* rhombohedral CaZn3O4 [R3m, No. 160]: GGA-PBEsol average volume per atom 13.0 Å^3/atom
* YAgGa [P-6m2]: optB86b-vdW average volume per atom 20.7 Å^3/atom
* monoclinic Rb4AuI2Cl [P2/m, No. 10]: r²SCAN+D3(BJ)-ATM+SOC average volume per atom 43.5 Å^3/atom
* tetragonal Al3AsSb2 [I-4m2, No. 119], biaxially strained by -2.4% in the (001) plane: optB86b-vdW average volume per atom 26.8 Å^3/atom
* tetragonal PtAuAl4 [P4/mmm, No. 123]: rMS-RPBEl average volume per atom 17.9 Å^3/atom
* 3R-CuAlO2, biaxially strained by +2% in the (10-10) plane: r2SCAN meta-GGA average volume per atom 10.2 Å^3/atom; vs observed: unstrained CuAlO2 (R-3m): volume = 10.04 Å³/atom (diffraction)
* hexagonal RbBeSb [P-6m2, No. 187]: AM05 average volume per atom 29.4 Å^3/atom
* orthorhombic TiSi3C4 [Amm2, No. 38], uniaxial strain ε = +0.75% along [010]: r2SCAN meta-GGA average volume per atom 11.1 Å^3/atom
* wurtzite CdS: GGA-PBEsol average volume per atom 24.7 Å^3/atom; vs observed: volume = 25.12 Å³/atom (diffraction)
* cubic MgTi2Ir [Fm-3m, No. 225]: optB88-vdW average volume per atom 16.0 Å^3/atom
* Sr4ZrPb3O12 [P-1], -0.8% biaxial strain in the (010) plane: r2SCAN meta-GGA average volume per atom 14.4 Å^3/atom
* Zr2PdN [R3m]: BLYP average volume per atom 16.5 Å^3/atom
* monoclinic Mg2ZnCd3Se4Te2 [Cm, No. 8]: HSE06 hybrid DFT average volume per atom 29.3 Å^3/atom
* cubic Y6LuScO2 [Fm-3m, No. 225]: HSE06 hybrid DFT average volume per atom 23.7 Å^3/atom
* NaBO2 [Cmc21]: DFT-LDA (remark: doubtful: it relaxed to a cell whose proportions differ from the given one's by over 8%) average volume per atom 11.9 Å^3/atom; vs observed: NaBO2 (R-3c): volume = 11.08 Å³/atom (diffraction)
* orthorhombic Ag2CdGeS2Se2 [Fmm2, No. 42]: r2SCAN meta-GGA average volume per atom 24.7 Å^3/atom
* w-BN: GFN1-xTB (tight binding) average volume per atom 5.9 Å^3/atom; vs observed: BN (F-43m): volume = 5.91 Å³/atom (diffraction)
* InS [R-3m], -3% biaxial strain in the (0001) plane: rev-vdW-DF2 average volume per atom 25.7 Å^3/atom; vs observed: unstrained InS (Pnnm): volume = 23.29 Å³/atom (diffraction)
* cubic perovskite CsHgF3 [Pm-3m, No. 221]: PBEsol+D3(BJ) average volume per atom 18.2 Å^3/atom; vs observed: volume = 19.09 Å³/atom (diffraction)
* thortveitite-type Co2As2O7, at a pressure of 10 GPa: GGA-PBEsol average volume per atom 10.8 Å^3/atom; vs observed: Co2As2O7 (P-1) at ambient pressure: volume = 11.81 Å³/atom (295 K, diffraction)
* Al2NP [Pmc21], -3% biaxial strain in the (010) plane: GGA-PBEsol average volume per atom 14.2 Å^3/atom
* rhombohedral Sc2SnSe [R-3m, No. 166]: r²SCAN-L (remark: doubtful: it relaxed to a cell whose proportions differ from the given one's by over 8%) average volume per atom 23.0 Å^3/atom
* orthorhombic Pt10CuNi [Imm2, No. 44]: GGA-PBEsol average volume per atom 14.5 Å^3/atom
* CsCl-type RhIn [Pm-3m, No. 221]: optB88-vdW average volume per atom 17.2 Å^3/atom; vs observed: volume = 16.32 Å³/atom (diffraction)
* tetragonal Ba2IrZnN [P4/mmm, No. 123]: r2SCAN meta-GGA average volume per atom 25.6 Å^3/atom
* rhombohedral ordered Mg0.5Hg0.5Se0.75Te0.25 [R3m, No. 160], biaxially strained by -2% in the (11-20) plane: HSE06 hybrid DFT average volume per atom 28.9 Å^3/atom
* LiAgTa2O6 [R3]: r2SCAN meta-GGA average volume per atom 11.5 Å^3/atom
* rhombohedral Y6WO12 [R-3, No. 148], biaxially strained by +3% in the (11-20) plane: GGA-PBEsol average volume per atom 13.7 Å^3/atom; vs observed: unstrained Y6WO12 (R-3): volume = 13.48 Å³/atom (diffraction)
* orthorhombic Cd2OSe [Fdd2, No. 43]: GGA-PBEsol (remark: doubtful: it relaxed to a cell whose proportions differ from the given one's by over 8%) average volume per atom 21.2 Å^3/atom
* trigonal In2SnSTe2 [P3m1, No. 156]: SevenNet-0 (machine-learned potential) average volume per atom 29.4 Å^3/atom
* orthorhombic ordered Zn0.5Hg0.5S [Pmn2_1, No. 31]: GGA-PBEsol average volume per atom 23.1 Å^3/atom
* triclinic Mg2Cd2Zn2Se3S3 [P1, No. 1]: SevenNet-l3i5 (machine-learned potential) average volume per atom 24.9 Å^3/atom